SnPbGe2Si8 [P1] by DFT-LDA -> average volume per atom 22.0 Å3/atom
Fe2LaCaC2 [Imma, #74] by hybrid DFT (HSE06) -> average volume per atom 16.6 Å3/atom
WTiSi3C5 [P3m1], -1.6% uniaxial strain along [11-20] by DFT (r2SCAN) -> average volume per atom 11.3 Å3/atom
Al2Te3 [Imm2, #44] by SevenNet-l3i5 (machine-learned potential) -> average volume per atom 33.4 Å3/atom
AlSb [P42/mnm, #136], uniaxial strain ε = -1% along [110] by DFT-LDA -> average volume per atom 29.8 Å3/atom; vs expt.: unstrained AlSb (F-43m): volume 28.86 Å³/atom (diffraction)
NbTaMg4N6 [C2, #5] by vdW-DF3-opt1 -> average volume per atom 12.2 Å3/atom
TiSeTe [P-3m1, #164] by r²SCAN+rVV10 -> average volume per atom 25.0 Å3/atom
Al2CO [P-4m2], +2% biaxial strain in the (001) plane by DFT-LDA -> average volume per atom 11.0 Å3/atom
HgYCsBr6 [P312, #149] by DFT (r2SCAN) -> average volume per atom 41.6 Å3/atom
ZnHg2Cd2Se5 [R3m, #160], +2.4% (10-10) biaxial strain by DFT (r2SCAN) -> average volume per atom 28.5 Å3/atom
ScAl2N3 [P3m1], at 8 GPa by DFT (r2SCAN) -> average volume per atom 11.3 Å3/atom
Pb3MgSe2Te2 [R3m] by PET-MAD-S 1.6 (machine-learned potential) -> average volume per atom 30.0 Å3/atom
half-Heusler IrTaGe, -1% (110) biaxial strain by rSCAN -> average volume per atom 17.6 Å3/atom
TaB [Cmcm] by MS0 -> average volume per atom 11.1 Å3/atom; vs expt.: volume 11.21 Å³/atom (diffraction)
InSr2BaO [P4/mmm, #123] by hybrid DFT (HSE06) -> average volume per atom 30.0 Å3/atom
Ga2NP [R3m, #160], +3% (0001) biaxial strain by HISS -> average volume per atom 16.0 Å3/atom
Pt5AlP [P4/mmm, #123] by DFT (r2SCAN) -> average volume per atom 14.9 Å3/atom
Ni3CrS4 [P-43m, #215] by optB88-vdW -> average volume per atom 17.5 Å3/atom
NbMg5O6 [C2/m, #12] by r²SCAN+rVV10 (remark: doubtful: a missing or small moment may come from starting with too little spin, or none) -> average volume per atom 9.7 Å3/atom
Sr2SiO4 [I4/mmm, #139] by DFT (PBEsol) -> average volume per atom 11.9 Å3/atom
GaKSbH [R3m, #160] by DFT-LDA -> average volume per atom 23.9 Å3/atom
Zr4Sc [I4/m, #87] by hybrid DFT (HSE06) -> average volume per atom 23.5 Å3/atom
Zn4CdS4Te [R3m, #160] by DFT (PBEsol) -> average volume per atom 21.9 Å3/atom
SnHgCuAgTe4 [I-4, #82], at p = 8 GPa by PET-OMAD-S (machine-learned potential) -> average volume per atom 27.6 Å3/atom